monoclinic beryllium zirconium tantalum nitride BeZrTa2N4 [P2/m] was studied in r²SCAN, where its total magnetic moment per atom equals 0.00 Bohr magnetons per atom.

Within a learned potential, on slabs that it relaxed and DFT didn't, ilmenite NiTiO3 [R-3] is found to have a weighted surface energy ⟨γ⟩ from the Wulff construction (slabs optimised with an ML potential, not with DFT) of 1.41 J m-2, a Wulff area fraction of the main facet family from slabs relaxed with a machine-learning potential but not with DFT of 34 %, a flatness of the Wulff construction from slabs optimized with a machine-learned interatomic potential and not with DFT of 1.36, an elongation of the Wulff polyhedron based on surface slabs relaxed by a machine-learned force field instead of DFT of 1 and a sphericity Ψ of the Wulff construction from slabs optimized with a machine-learned interatomic potential and not with DFT of 0.94.

Within HSE, cubic rubidium magnesium chloride RbMgCl3 [Pm-3m] is found to have a calculated band gap of 5.83 eV.

LuO(OH) [Pmn21] was studied in HSE, where its calculated Eg (direct) equals 6.30 eV.

LiSrYMg3N4 [Pc] was studied in r²SCAN, where its total magnetic moment per atom equals 0.00 Bohr magnetons per atom.

Within r²SCAN, BaGeF6 [R-3m] is found to have an optical dielectric constant calculated with r2SCAN of 2.25.

Within r²SCAN, tetragonal sodium thallium vanadium oxide Na2TlVO4 [I-42m] is found to have a total magnetic moment per atom of 0.00 Bohr magnetons per atom.

scheelite-type EuO4W was studied in r²SCAN, where its bulk modulus K equals 76 GPa. Experimentally, it has a bulk modulus of 65 GPa (powder, equation of state fitted to measured pressure-volume data).

The (211) surface plane of cubic Sc4Ru3Ga intermetallic [Im-3m] was studied in r²SCAN, where its surface energy σ equals 1.91 J m-2.

monoclinic zirconium nickel ruthenium arsenide Zr7Ni8RuAs8 [Pm] was studied in r²SCAN, where its V/N equals 15.1 A^3/atom.

Within r²SCAN, orthorhombic chromium rhenium nitride CrRe3N2 [Amm2] is found to have a largest local moment of 2.71 μB, a μ_0M_s of 0.00 T, an absolute spin polarisation at the Fermi level of 0.00 % and an E(lowest non-FM order) − E(FM) of -528 meV per magnetic atom.

The He interstitial (He(i)) in tetragonal Sc4RuPd3 intermetallic [P4/mmm] was studied in r²SCAN, where its E_bind (single He interstitial) equals -2.67 eV, its volume occupied by a single inserted He atom equals 8.3 Å^3 and its change in total magnetization of the cell upon insertion of one He atom equals 0.00 μB.

Within r2SCAN+rVV10, tetragonal As3Cs5O10 [P41212] is found to have a V/N of 20.4 A^3/atom.

Within the study of doping limits (r2SCAN+rVV10, against HSE06's band edges), rhombohedral AlAsSeZn [R3m] is found to have a lowest Fermi level attainable by p-type doping, referenced to the VBM of 0.36 eV, an n-type doping limit below the conduction band minimum of 0.58 eV and a lower of the n-type and p-type doping limits of 0.36 eV.

orthorhombic iridium sulfide IrS2 [Pnma] was studied in r2SCAN+rVV10, where its density equals 7.81 g/cm3, its energy relative to competing phases equals 188 meV atom⁻¹, its cohesive energy Ec equals 4.93 eV per atom and its DOS at EF equals 0.57 per eV per atom. In experiments on IrS2 (orthorhombic, Pnma), the density is 8.43 g/cm³.

tetragonal PSe2SiZr2 [P-4m2] was studied in r²SCAN, where its calculated band gap equals 0.00 eV.